Computed values

α-Cu₃O₈V₂ [P1̄, no. 2] was studied in r²SCAN+U+rVV10, where its maximum local magnetic moment equals 0.72 μB, its μ_0M_s equals 0.00 T and its ferromagnetic stabilization energy relative to the lowest competing magnetic order equals -5.2 meV per magnetic atom. Within r²SCAN+rVV10, AgSbTe [Pnma, no. 62] is found to have an enthalpy of formation of -0.01 eV per atom. Within r²SCAN+rVV10, the wurtzite CdS (101̄0) surface is found to have an IP of 6.21 eV. In the lab, CdS (P63mc) shows an ionisation energy of 7.26 eV (photoemission). the Cu₄RbS₃ (101) surface [P4/mmm, no. 123] was studied in r2SCAN, where its electron work function equals 3.79 eV.